Relaxed structures from a DFT study of Ni on Sc's site in Sc2O3 (Ia-3)

They can include metastable forms and reference structures, such as a clean host or a free molecule. Learned potentials proposed many of the starting structures, and made any amorphous part.

A periodic cell (NiO48Sc31, charge +2, atomic moments summing to 2.7 μB), relaxed in r2SCAN with forces of up to 0.17 eV/Å left:
80
Lattice="0 0 -9.8336 0 9.8336 0 9.8336 0 0" pbc="T T T"
Sc 2.448 2.822 -9.792
Sc 2.446 7.743 -9.828
O 8.576 8.65 -9.07
O 3.513 1.287 -8.91
O 6.324 3.63 -8.897
O 1.408 6.203 -8.9
O 9.016 1.288 -8.641
O 5.866 6.329 -8.56
O 0.928 3.542 -8.539
O 3.959 8.442 -8.545
O 6.232 0.939 -8.449
O 3.625 3.969 -8.436
O 8.549 5.921 -8.446
O 1.294 8.901 -8.429
Sc 4.936 2.469 -7.722
Sc 0.049 7.368 -7.729
Sc 2.796 0.013 -7.357
Sc 7.75 0.008 -7.392
Sc 2.113 4.921 -7.362
Sc 7.038 4.933 -7.38
Sc 0.035 2.456 -7.038
Sc 4.911 7.371 -7.029
O 1.293 0.942 -6.279
O 8.557 3.974 -6.333
O 3.626 5.858 -6.307
O 8.895 8.443 -6.259
O 6.216 8.898 -6.332
O 3.98 1.404 -6.207
O 5.858 3.531 -6.213
O 0.946 6.32 -6.201
O 8.441 1.289 -5.909
O 1.39 3.623 -5.855
O 6.31 6.206 -5.866
O 3.516 8.552 -5.852
Sc 0 0 -4.917
Sc 4.915 0.002 -4.918
Sc 2.466 2.115 -4.897
Sc 7.367 2.804 -4.938
Sc 0 4.918 -4.917
Sc 4.917 4.918 -4.918
Sc 2.464 7.032 -4.899
Sc 7.366 7.719 -4.936
O 6.317 1.283 -3.983
O 3.524 3.629 -3.97
O 8.443 6.212 -3.98
O 1.392 8.545 -3.925
O 0.936 1.392 -3.576
O 8.885 3.516 -3.634
O 3.973 6.305 -3.623
O 5.852 8.432 -3.63
O 8.539 8.895 -3.556
O 3.617 0.936 -3.502
O 6.206 3.976 -3.528
O 1.275 5.863 -3.501
Sc 4.92 2.462 -2.805
Sc 9.795 7.38 -2.798
Sc 2.795 4.901 -2.456
Sc 7.717 4.915 -2.473
Sc 7.035 9.822 -2.477
Sc 2.082 9.827 -2.444
Sc 9.783 2.469 -2.106
Sc 4.897 7.366 -2.115
O 8.538 0.935 -1.407
O 1.284 3.916 -1.389
O 6.206 5.866 -1.4
O 3.599 8.894 -1.388
O 5.873 1.392 -1.289
O 3.967 3.507 -1.274
O 8.905 6.293 -1.297
O 0.816 8.547 -1.195
O 8.422 3.632 -0.937
O 3.508 6.206 -0.939
O 6.318 8.548 -0.924
O 1.255 1.184 -0.765
Sc 4.915 0.001 -0.002
Ni 9.833 0 -0.001
Sc 7.386 2.093 -0.007
Sc 4.916 4.918 -0.001
Sc 9.832 4.917 0
Sc 7.385 7.012 -0.045

A periodic cell (NiO48Sc31, charge -1, atomic moments summing to 2 μB), relaxed in r2SCAN with forces of up to 0.15 eV/Å left:
80
Lattice="0 0 -9.8336 0 9.8336 0 9.8336 0 0" pbc="T T T"
Sc 0.032 0.009 -9.81
Sc 4.888 0.01 -9.798
Sc 2.461 2.809 -9.828
Sc 4.911 4.921 -9.83
Sc 7.37 7.033 -9.831
Sc 2.466 7.753 -9.804
O 3.536 1.327 -8.966
O 6.308 3.629 -8.9
O 1.397 6.204 -8.9
O 8.448 8.549 -8.899
O 8.895 1.397 -8.547
O 0.928 3.531 -8.549
O 5.848 6.317 -8.545
O 3.995 8.444 -8.539
O 6.212 0.935 -8.437
O 3.621 3.996 -8.439
O 8.544 5.86 -8.441
O 1.301 8.895 -8.436
Sc 4.885 2.428 -7.738
Sc 0.028 7.395 -7.725
Sc 2.103 4.919 -7.376
Sc 7.018 4.921 -7.377
Ni 2.808 9.821 -7.368
Sc 7.726 9.83 -7.378
Sc 0.027 2.438 -7.03
Sc 4.886 7.405 -7.02
O 1.3 0.935 -6.319
O 8.544 3.977 -6.316
O 3.621 5.845 -6.313
O 6.21 8.895 -6.318
O 3.995 1.386 -6.219
O 5.848 3.521 -6.211
O 0.928 6.307 -6.203
O 8.894 8.433 -6.207
O 8.445 1.284 -5.859
O 1.397 3.629 -5.854
O 6.307 6.207 -5.852
O 3.526 8.513 -5.798
Sc 2.466 2.081 -4.955
Sc 4.889 9.826 -4.955
Sc 7.37 2.802 -4.929
Sc 4.911 4.913 -4.925
Sc 9.83 4.912 -4.921
Sc 2.459 7.027 -4.923
Sc 7.369 7.729 -4.915
Sc 0.031 9.825 -4.945
O 6.309 1.29 -3.984
O 3.519 3.623 -3.991
O 8.434 6.204 -3.98
O 1.39 8.539 -3.967
O 0.935 1.392 -3.638
O 8.891 3.516 -3.634
O 3.98 6.303 -3.625
O 5.852 8.438 -3.629
O 3.625 0.936 -3.528
O 6.204 3.977 -3.527
O 1.279 5.848 -3.519
O 8.545 8.897 -3.525
Sc 4.913 2.452 -2.815
Sc 9.831 7.382 -2.805
Sc 2.106 0.003 -2.46
Sc 7.02 0.002 -2.46
Sc 2.81 4.914 -2.461
Sc 7.72 4.914 -2.462
Sc 9.829 2.452 -2.115
Sc 4.912 7.383 -2.107
O 8.545 0.939 -1.393
O 1.278 3.982 -1.405
O 6.204 5.852 -1.396
O 3.625 8.903 -1.392
O 5.854 1.402 -1.292
O 3.98 3.53 -1.297
O 8.889 6.312 -1.29
O 0.934 8.445 -1.283
O 1.39 1.297 -0.95
O 8.433 3.629 -0.941
O 3.519 6.211 -0.933
O 6.311 8.545 -0.94
Sc 7.368 2.105 -0.002
Sc 9.83 4.921 -0.001

A periodic cell (NiO48Sc31, charge +1), relaxed in r2SCAN with forces of up to 0.14 eV/Å left:
80
Lattice="0 0 -9.8336 0 9.8336 0 9.8336 0 0" pbc="T T T"
Sc 0.037 0.049 -9.819
Sc 7.378 7.05 -9.826
Sc 2.465 7.756 -9.815
O 6.303 3.644 -8.893
O 1.393 6.234 -8.886
O 8.512 8.562 -8.894
O 3.383 1.248 -8.82
O 0.922 3.55 -8.552
O 8.894 1.405 -8.546
O 5.808 6.361 -8.55
O 6.202 0.952 -8.445
O 3.62 3.969 -8.443
O 8.53 5.877 -8.422
O 3.964 8.601 -8.435
O 1.429 8.955 -8.36
Sc 4.904 2.455 -7.739
Sc 0.025 7.375 -7.702
Sc 2.108 4.918 -7.374
Sc 7.018 4.921 -7.376
Ni 2.852 9.831 -7.378
Sc 7.733 9.829 -7.376
Sc 0.024 2.455 -7.051
Sc 4.901 7.382 -7.011
O 1.43 0.876 -6.394
O 3.964 1.225 -6.321
O 8.53 3.959 -6.329
O 3.619 5.867 -6.304
O 6.201 8.878 -6.306
O 5.807 3.476 -6.202
O 0.92 6.287 -6.196
O 8.894 8.423 -6.205
O 8.509 1.269 -5.86
O 1.392 3.599 -5.864
O 6.301 6.191 -5.854
O 3.385 8.58 -5.933
Sc 2.467 2.075 -4.942
Sc 7.379 2.784 -4.931
Sc 4.906 4.912 -4.913
Sc 9.82 4.895 -4.915
Sc 2.421 7.011 -4.913
Sc 7.381 7.707 -4.913
Sc 0.035 9.783 -4.934
Sc 4.921 9.794 -4.915
O 6.303 1.267 -4.004
O 3.516 3.612 -3.994
O 8.44 6.197 -3.971
O 1.401 8.527 -3.94
O 0.95 1.389 -3.681
O 3.636 0.926 -3.554
O 8.883 3.505 -3.64
O 3.965 6.318 -3.631
O 5.853 8.427 -3.624
O 6.201 3.965 -3.531
O 1.274 5.838 -3.522
O 8.559 8.897 -3.53
Sc 4.913 2.46 -2.817
Sc 9.831 7.367 -2.783
Sc 2.121 0.002 -2.459
Sc 7.037 0.001 -2.458
Sc 2.802 4.913 -2.459
Sc 7.708 4.913 -2.461
Sc 9.83 2.464 -2.133
Sc 4.912 7.373 -2.1
O 8.558 0.939 -1.386
O 1.274 3.989 -1.395
O 6.201 5.863 -1.388
O 3.637 8.911 -1.363
O 5.851 1.41 -1.29
O 3.965 3.511 -1.284
O 8.88 6.321 -1.278
O 0.949 8.447 -1.239
O 1.402 1.307 -0.977
O 8.44 3.634 -0.946
O 3.516 6.219 -0.926
O 6.303 8.568 -0.914
Sc 4.922 0.038 0
Sc 7.382 2.125 -0.001
Sc 2.422 2.822 0.001
Sc 4.906 4.922 -0.004
Sc 9.821 4.936 -0.004

A periodic cell (NiO48Sc31, charge +1, atomic moments summing to 1.9 μB), relaxed in r2SCAN with forces of up to 0.13 eV/Å left:
80
Lattice="0 0 -9.8336 0 9.8336 0 9.8336 0 0" pbc="T T T"
Sc 4.92 0.021 -9.82
Sc 7.38 7.043 -9.83
Sc 2.472 7.749 -9.821
O 3.477 1.276 -8.876
O 6.302 3.639 -8.897
O 1.387 6.247 -8.881
O 8.506 8.558 -8.893
O 8.897 1.406 -8.554
O 0.927 3.545 -8.557
O 5.821 6.356 -8.553
O 3.911 8.559 -8.451
O 6.212 0.948 -8.442
O 3.621 3.971 -8.447
O 8.531 5.87 -8.424
O 1.394 8.982 -8.354
Sc 4.903 2.447 -7.74
Sc 0 7.359 -7.702
Ni 2.741 0 -7.378
Sc 7.738 0 -7.377
Sc 2.108 4.916 -7.379
Sc 7.01 4.917 -7.378
Sc 0 2.474 -7.055
Sc 4.901 7.387 -7.013
O 1.395 0.854 -6.4
O 3.913 1.277 -6.302
O 8.531 3.963 -6.329
O 3.62 5.86 -6.31
O 6.212 8.886 -6.313
O 5.82 3.479 -6.201
O 0.927 6.287 -6.2
O 8.896 8.428 -6.201
O 8.507 1.276 -5.861
O 1.388 3.588 -5.874
O 6.302 6.194 -5.858
O 3.476 8.56 -5.881
Sc 2.472 2.086 -4.933
Sc 7.378 2.79 -4.925
Sc 4.91 4.91 -4.92
Sc 9.827 4.898 -4.915
Sc 2.439 7.012 -4.914
Sc 7.376 7.709 -4.915
Sc 0.01 9.787 -4.907
Sc 4.92 9.814 -4.936
O 6.309 1.275 -4
O 3.519 3.615 -3.992
O 8.445 6.2 -3.974
O 1.404 8.529 -3.955
O 0.95 1.387 -3.674
O 8.886 3.512 -3.639
O 3.972 6.312 -3.63
O 5.853 8.436 -3.632
O 3.637 0.931 -3.547
O 6.205 3.97 -3.53
O 1.284 5.843 -3.524
O 8.554 8.893 -3.525
Sc 4.918 2.456 -2.816
Sc 0.003 7.367 -2.79
Sc 2.121 0.001 -2.462
Sc 7.023 0 -2.462
Sc 2.808 4.916 -2.461
Sc 7.717 4.918 -2.46
Sc 0.003 2.468 -2.132
Sc 4.916 7.378 -2.105
O 8.555 0.941 -1.397
O 1.283 3.991 -1.398
O 6.204 5.865 -1.39
O 3.635 8.903 -1.371
O 5.854 1.399 -1.289
O 3.972 3.523 -1.292
O 8.888 6.322 -1.282
O 0.949 8.446 -1.247
O 1.403 1.302 -0.968
O 8.446 3.634 -0.948
O 3.517 6.221 -0.929
O 6.31 8.558 -0.921
Sc 0.009 0.046 -0.015
Sc 7.376 2.125 -0.006
Sc 2.438 2.821 -0.01
Sc 4.909 4.925 -0.001
Sc 9.827 4.935 -0.006

A periodic cell (NiO48Sc31, charge +3), relaxed in r2SCAN with forces of up to 0.13 eV/Å left:
80
Lattice="0 0 -9.8336 0 9.8336 0 9.8336 0 0" pbc="T T T"
Sc 7.376 7.048 -9.828
O 6.299 3.639 -8.897
O 8.551 8.554 -8.865
O 3.43 1.226 -8.813
O 1.384 6.361 -8.825
O 8.872 1.421 -8.588
O 0.925 3.597 -8.578
O 5.81 6.354 -8.551
O 3.62 3.962 -8.454
O 3.941 8.558 -8.465
O 6.202 0.951 -8.445
O 8.516 5.847 -8.421
O 1.267 9.326 -7.885
Sc 4.919 2.469 -7.746
Sc 9.743 7.275 -7.634
Ni 3.087 0 -7.377
Sc 7.734 0.001 -7.376
Sc 2.121 4.916 -7.377
Sc 6.986 4.915 -7.377
Sc 9.741 2.562 -7.119
Sc 4.918 7.365 -7.004
O 1.286 0.503 -6.882
O 3.93 1.276 -6.287
O 8.515 3.985 -6.326
O 3.62 5.869 -6.3
O 6.202 8.883 -6.307
O 5.807 3.477 -6.199
O 0.924 6.236 -6.175
O 8.87 8.414 -6.163
O 8.557 1.28 -5.884
O 1.383 3.472 -5.927
O 6.3 6.191 -5.855
O 3.43 8.606 -5.941
Sc 2.537 2.155 -4.856
Sc 7.375 2.784 -4.922
Sc 0.001 4.878 -4.886
Sc 4.923 4.928 -4.912
Sc 2.428 7.016 -4.916
Sc 7.37 7.682 -4.901
Sc 4.944 9.798 -4.904
Sc 9.777 9.75 -4.838
O 6.325 1.264 -4.005
O 3.519 3.627 -3.979
O 8.467 6.189 -3.966
O 1.396 8.53 -3.931
O 0.988 1.383 -3.743
O 8.883 3.496 -3.644
O 3.969 6.323 -3.635
O 5.859 8.432 -3.629
O 3.666 0.943 -3.532
O 6.21 3.968 -3.532
O 1.291 5.838 -3.519
O 8.555 8.877 -3.493
Sc 4.945 2.465 -2.796
Sc 0.016 7.345 -2.766
Sc 2.147 -0.001 -2.459
Sc 7.021 -0.001 -2.459
Sc 2.812 4.916 -2.459
Sc 7.715 4.917 -2.458
Sc 0.017 2.489 -2.152
Sc 4.945 7.368 -2.122
O 8.556 0.956 -1.426
O 1.291 3.996 -1.398
O 6.209 5.865 -1.385
O 3.665 8.89 -1.384
O 5.861 1.403 -1.291
O 3.969 3.511 -1.283
O 8.884 6.336 -1.273
O 0.988 8.447 -1.172
O 1.394 1.3 -0.988
O 8.468 3.644 -0.952
O 3.518 6.209 -0.937
O 6.326 8.567 -0.914
Sc 9.778 0.08 -0.076
Sc 2.54 7.683 -0.054
Sc 4.945 0.035 -0.015
Sc 7.371 2.15 -0.018
Sc 2.427 2.814 -0.005
Sc 4.924 4.906 -0.007
Sc 0 4.957 -0.03

A periodic cell (NiO48Sc31, charge -3), relaxed in r2SCAN with forces of up to 0.12 eV/Å left:
80
Lattice="0 0 -9.8336 0 9.8336 0 9.8336 0 0" pbc="T T T"
Sc 4.909 0.021 -9.82
Sc 0 4.922 -9.828
Sc 4.912 4.929 -9.822
Sc 7.37 7.026 -9.817
Sc 0.017 9.829 -9.822
Sc 2.507 7.77 -9.741
O 3.679 1.427 -9.106
O 6.309 3.623 -8.907
O 1.391 6.196 -8.923
O 8.429 8.539 -8.895
O 4.177 8.356 -8.689
O 8.894 1.397 -8.554
O 0.931 3.523 -8.552
O 5.88 6.277 -8.53
O 1.247 8.929 -8.476
O 6.235 0.94 -8.441
O 3.614 4.016 -8.445
O 8.553 5.84 -8.444
Sc 4.868 2.408 -7.742
Sc 0.069 7.411 -7.689
Sc 2.082 4.917 -7.38
Sc 7.02 4.92 -7.371
Sc 7.723 9.827 -7.38
Sc 0.022 2.428 -7.02
Sc 4.837 7.422 -7.036
Ni 2.382 8.817 -7.036
O 1.253 1.018 -6.283
O 8.544 3.964 -6.299
O 3.604 5.8 -6.299
O 6.202 8.907 -6.327
O 5.882 3.559 -6.218
O 0.837 6.195 -6.201
O 8.849 8.414 -6.208
O 4.089 1.537 -6.107
O 8.417 1.271 -5.866
O 1.401 3.634 -5.846
O 6.293 6.218 -5.85
O 3.615 8.501 -5.676
Sc 4.91 0.054 -4.97
Sc 2.472 2.074 -4.982
Sc 2.392 7.031 -4.994
Sc 0.1 9.786 -5.011
Sc 7.362 2.801 -4.938
Sc 4.901 4.923 -4.927
Sc 9.821 4.877 -4.897
Sc 7.35 7.729 -4.916
O 6.325 1.304 -3.971
O 3.511 3.639 -3.972
O 8.414 6.19 -3.964
O 1.388 8.521 -3.925
O 0.934 1.367 -3.618
O 8.867 3.493 -3.616
O 3.976 6.311 -3.625
O 5.862 8.455 -3.633
O 3.628 0.948 -3.506
O 6.201 3.982 -3.524
O 1.265 5.851 -3.521
O 8.553 8.883 -3.535
Sc 4.91 2.461 -2.814
Sc 9.824 7.385 -2.797
Sc 7.043 0.002 -2.479
Sc 2.81 4.938 -2.47
Sc 7.715 4.909 -2.453
Sc 2.102 9.831 -2.455
Sc 0.01 2.438 -2.117
Sc 4.906 7.398 -2.116
O 8.556 0.94 -1.401
O 1.281 3.983 -1.416
O 6.201 5.856 -1.394
O 3.628 8.905 -1.416
O 5.901 1.416 -1.318
O 3.991 3.564 -1.312
O 8.883 6.307 -1.285
O 0.933 8.438 -1.279
O 6.353 8.543 -0.983
O 1.387 1.296 -0.942
O 8.44 3.627 -0.942
O 3.518 6.218 -0.937
Sc 7.375 2.108 -0.003
Sc 2.48 2.812 -0.006

A periodic cell (NiO48Sc31, charge -2, atomic moments summing to 1 μB), relaxed in r2SCAN with forces of up to 0.11 eV/Å left:
80
Lattice="0 0 -9.8336 0 9.8336 0 9.8336 0 0" pbc="T T T"
Sc 4.908 4.931 -9.825
Sc 9.831 4.912 -9.83
Sc 7.373 7.022 -9.829
Sc 2.453 7.752 -9.81
Sc 4.869 9.822 -9.759
O 3.664 1.419 -9.082
O 6.306 3.631 -8.908
O 1.396 6.199 -8.902
O 8.415 8.542 -8.9
O 8.892 1.395 -8.558
O 0.932 3.514 -8.553
O 5.867 6.312 -8.537
O 3.943 8.375 -8.522
O 1.213 8.913 -8.525
O 6.225 0.925 -8.426
O 3.617 4.014 -8.444
O 8.555 5.853 -8.445
Sc 4.874 2.414 -7.736
Sc 0.044 7.409 -7.717
Sc 2.091 4.904 -7.384
Sc 7.029 4.917 -7.377
Sc 7.738 9.825 -7.381
Ni 2.435 9.178 -7.084
Sc 0.043 2.399 -7.03
Sc 4.895 7.407 -7.008
O 1.296 0.889 -6.295
O 8.563 3.955 -6.324
O 3.612 5.843 -6.321
O 6.228 8.899 -6.32
O 5.893 3.559 -6.221
O 0.892 6.24 -6.21
O 8.881 8.419 -6.202
O 4.098 1.534 -6.103
O 8.447 1.275 -5.86
O 1.405 3.592 -5.863
O 6.306 6.211 -5.849
O 3.636 8.505 -5.681
Sc 4.929 0.047 -4.964
Sc 2.494 2.057 -4.97
Sc 2.433 7.037 -4.967
Sc 7.374 2.804 -4.94
Sc 0.002 4.883 -4.924
Sc 4.906 4.907 -4.933
Sc 7.366 7.726 -4.911
Sc 0.045 9.804 -4.948
O 6.343 1.3 -3.956
O 3.517 3.626 -3.981
O 8.432 6.185 -3.984
O 1.39 8.527 -3.955
O 0.935 1.375 -3.627
O 8.882 3.508 -3.63
O 3.979 6.303 -3.634
O 5.87 8.443 -3.622
O 3.637 0.933 -3.503
O 6.204 3.979 -3.53
O 1.281 5.845 -3.537
O 8.546 8.877 -3.518
Sc 4.917 2.451 -2.804
Sc 9.831 7.368 -2.817
Sc 2.812 4.924 -2.477
Sc 7.72 4.912 -2.461
Sc 2.108 9.832 -2.461
Sc 7.017 9.823 -2.452
Sc 0.005 2.449 -2.119
Sc 4.907 7.388 -2.116
O 8.536 0.951 -1.411
O 1.28 3.987 -1.414
O 6.202 5.854 -1.399
O 3.62 8.892 -1.385
O 5.862 1.382 -1.289
O 3.991 3.561 -1.311
O 8.893 6.303 -1.294
O 0.923 8.438 -1.311
O 1.382 1.293 -0.957
O 8.434 3.626 -0.943
O 3.513 6.215 -0.945
O 6.307 8.531 -0.939
Sc 9.83 0.001 -0.014
Sc 7.355 2.102 -0.002
Sc 2.479 2.805 -0.011

A periodic cell (NiO48Sc31, atomic moments summing to 1 μB), relaxed in r2SCAN with forces of up to 0.13 eV/Å left:
80
Lattice="0 0 -9.8336 0 9.8336 0 9.8336 0 0" pbc="T T T"
Sc 0.027 0.042 -9.828
Sc 4.905 0.043 -9.812
Sc 7.372 7.046 -9.827
Sc 2.47 7.766 -9.802
O 3.543 1.354 -9.004
O 6.301 3.642 -8.902
O 1.39 6.234 -8.89
O 8.493 8.557 -8.898
O 8.899 1.407 -8.552
O 0.924 3.544 -8.554
O 5.817 6.357 -8.549
O 6.223 0.944 -8.44
O 3.617 4.002 -8.445
O 8.531 5.867 -8.428
O 3.912 8.588 -8.425
O 1.362 8.952 -8.37
Sc 4.885 2.434 -7.761
Sc 0.018 7.375 -7.706
Sc 2.103 4.919 -7.376
Sc 7.008 4.921 -7.378
Ni 2.73 9.824 -7.372
Sc 7.739 9.83 -7.377
Sc 0.017 2.457 -7.049
Sc 4.884 7.4 -6.995
O 1.364 0.875 -6.384
O 3.914 1.243 -6.331
O 8.531 3.968 -6.328
O 3.616 5.839 -6.307
O 6.221 8.886 -6.315
O 5.817 3.482 -6.208
O 0.923 6.293 -6.198
O 8.897 8.422 -6.201
O 8.491 1.276 -5.859
O 1.391 3.599 -5.863
O 6.3 6.194 -5.852
O 3.531 8.487 -5.763
Sc 2.472 2.067 -4.957
Sc 7.372 2.789 -4.933
Sc 4.905 4.901 -4.921
Sc 9.826 4.901 -4.916
Sc 2.453 7.005 -4.905
Sc 7.375 7.713 -4.913
Sc 0.026 9.791 -4.927
Sc 4.905 9.794 -4.943
O 6.311 1.278 -3.996
O 3.515 3.606 -4.003
O 8.44 6.198 -3.974
O 1.394 8.53 -3.945
O 0.947 1.39 -3.673
O 8.886 3.51 -3.641
O 3.982 6.291 -3.615
O 5.861 8.431 -3.625
O 3.635 0.932 -3.549
O 6.205 3.969 -3.532
O 1.273 5.836 -3.514
O 8.555 8.895 -3.526
Sc 4.917 2.454 -2.819
Sc 0.003 7.369 -2.789
Sc 2.123 0.003 -2.459
Sc 7.028 0.002 -2.46
Sc 2.811 4.914 -2.461
Sc 7.712 4.914 -2.462
Sc 0.001 2.464 -2.13
Sc 4.916 7.381 -2.103
O 8.555 0.941 -1.393
O 1.273 3.993 -1.408
O 6.205 5.861 -1.391
O 3.635 8.906 -1.369
O 5.863 1.409 -1.296
O 3.983 3.542 -1.306
O 8.884 6.319 -1.282
O 0.945 8.447 -1.249
O 1.393 1.305 -0.972
O 8.44 3.634 -0.947
O 3.514 6.228 -0.921
O 6.313 8.557 -0.928
Sc 7.375 2.121 -0.005
Sc 2.456 2.83 -0.012
Sc 4.905 4.932 0
Sc 9.826 4.932 -0.005

A periodic cell (NiO48Sc31, atomic moments summing to 2.9 μB), relaxed in r2SCAN:
80
Lattice="0 0 -9.8336 0 9.8336 0 9.8336 0 0" pbc="T T T"
Sc 0.019 0.017 -9.823
Sc 2.447 2.799 -9.826
Sc 7.378 7.032 -9.831
Sc 2.466 7.743 -9.818
Sc 4.9 9.832 -9.809
O 6.305 3.628 -8.896
O 1.395 6.217 -8.891
O 8.466 8.553 -8.897
O 3.472 1.246 -8.83
O 8.895 1.4 -8.548
O 0.935 3.53 -8.549
O 5.847 6.321 -8.549
O 3.971 8.456 -8.535
O 6.205 0.94 -8.44
O 3.625 3.965 -8.442
O 8.545 5.864 -8.435
O 1.338 8.928 -8.405
Sc 4.903 2.44 -7.717
Sc 0.016 7.385 -7.722
Ni 2.766 0 -7.376
Sc 7.732 0 -7.378
Sc 2.11 4.916 -7.378
Sc 7.022 4.917 -7.378
Sc 0.015 2.449 -7.034
Sc 4.902 7.394 -7.035
O 1.337 0.908 -6.348
O 8.544 3.97 -6.318
O 3.625 5.868 -6.315
O 6.205 8.894 -6.315
O 3.97 1.376 -6.218
O 5.846 3.513 -6.205
O 0.935 6.304 -6.207
O 8.894 8.435 -6.207
O 8.466 1.282 -5.858
O 1.395 3.617 -5.864
O 6.307 6.203 -5.859
O 3.472 8.59 -5.925
Sc 4.902 0.002 -4.945
Sc 2.465 2.092 -4.935
Sc 7.377 2.801 -4.924
Sc 4.913 4.918 -4.921
Sc 9.832 4.91 -4.921
Sc 2.448 7.034 -4.931
Sc 7.372 7.722 -4.918
Sc 0.02 9.817 -4.932
O 6.307 1.284 -3.989
O 3.521 3.626 -3.982
O 8.441 6.204 -3.98
O 1.402 8.539 -3.972
O 0.938 1.389 -3.646
O 8.892 3.52 -3.633
O 3.971 6.322 -3.638
O 5.848 8.441 -3.635
O 3.628 0.934 -3.532
O 6.206 3.976 -3.527
O 1.289 5.856 -3.531
O 8.549 8.896 -3.529
Sc 4.915 2.453 -2.814
Sc -0.001 7.376 -2.804
Sc 2.11 0.001 -2.462
Sc 7.021 0 -2.461
Sc 2.806 4.916 -2.461
Sc 7.723 4.918 -2.46
Sc -0.001 2.459 -2.118
Sc 4.913 7.38 -2.107
O 8.549 0.939 -1.393
O 1.288 3.979 -1.391
O 6.205 5.858 -1.394
O 3.626 8.901 -1.388
O 5.848 1.393 -1.286
O 3.97 3.513 -1.284
O 8.894 6.314 -1.288
O 0.938 8.445 -1.275
O 1.4 1.292 -0.95
O 8.441 3.63 -0.943
O 3.52 6.209 -0.939
O 6.306 8.549 -0.931
Sc 7.372 2.111 -0.003
Sc 4.914 4.917 -0.001
Sc 9.831 4.924 0

A periodic cell (NiO48Sc31, charge +2, atomic moments summing to 0.9 μB), relaxed in r2SCAN:
80
Lattice="0 0 -9.8336 0 9.8336 0 9.8336 0 0" pbc="T T T"
Sc 0.025 0.045 -9.818
Sc 2.418 2.832 -9.833
Sc 9.811 4.944 -9.827
Sc 7.379 7.051 -9.822
Sc 2.471 7.753 -9.807
O 6.302 3.643 -8.892
O 1.391 6.241 -8.88
O 8.514 8.562 -8.889
O 3.35 1.216 -8.781
O 0.921 3.552 -8.561
O 5.808 6.365 -8.55
O 8.891 1.404 -8.549
O 6.192 0.957 -8.445
O 3.62 3.953 -8.445
O 8.529 5.881 -8.419
O 3.951 8.602 -8.43
O 1.438 8.966 -8.339
Sc 4.912 2.463 -7.73
Sc 0.019 7.374 -7.699
Ni 2.836 0.001 -7.376
Sc 7.728 -0.001 -7.374
Sc 2.11 4.915 -7.377
Sc 7.02 4.916 -7.376
Sc 0.017 2.459 -7.054
Sc 4.909 7.371 -7.017
O 1.438 0.868 -6.407
O 3.951 1.232 -6.321
O 8.529 3.949 -6.331
O 3.619 5.875 -6.308
O 6.193 8.876 -6.307
O 5.809 3.47 -6.2
O 0.92 6.278 -6.192
O 8.892 8.428 -6.204
O 3.351 8.614 -5.969
O 8.516 1.27 -5.861
O 1.391 3.591 -5.87
O 6.303 6.189 -5.861
Sc 2.47 2.081 -4.942
Sc 7.378 2.78 -4.929
Sc 4.91 4.911 -4.918
Sc 9.812 4.888 -4.924
Sc 2.418 7.002 -4.922
Sc 7.381 7.703 -4.917
Sc 0.026 9.787 -4.933
Sc 4.933 9.808 -4.919
O 6.302 1.261 -4.005
O 3.52 3.614 -3.99
O 8.445 6.196 -3.969
O 1.418 8.521 -3.95
O 0.958 1.385 -3.675
O 3.638 0.924 -3.557
O 8.881 3.506 -3.64
O 3.961 6.327 -3.638
O 5.853 8.43 -3.628
O 6.202 3.963 -3.533
O 1.281 5.843 -3.516
O 8.566 8.895 -3.532
Sc 4.918 2.456 -2.817
Sc 9.821 7.372 -2.777
Sc 2.13 -0.001 -2.462
Sc 2.82 4.915 -2.459
Sc 7.707 4.918 -2.459
Sc 7.039 9.833 -2.461
Sc 9.82 2.463 -2.144
Sc 4.916 7.375 -2.1
O 8.568 0.938 -1.387
O 1.281 3.987 -1.402
O 6.202 5.87 -1.385
O 3.637 8.909 -1.36
O 5.854 1.402 -1.289
O 3.961 3.508 -1.282
O 8.884 6.327 -1.277
O 0.957 8.446 -1.24
O 1.42 1.307 -0.964
O 8.445 3.637 -0.95
O 3.518 6.221 -0.928
O 6.303 8.57 -0.913
Sc 4.934 0.025 0
Sc 7.381 2.13 -0.001
Sc 4.911 4.922 -0.001
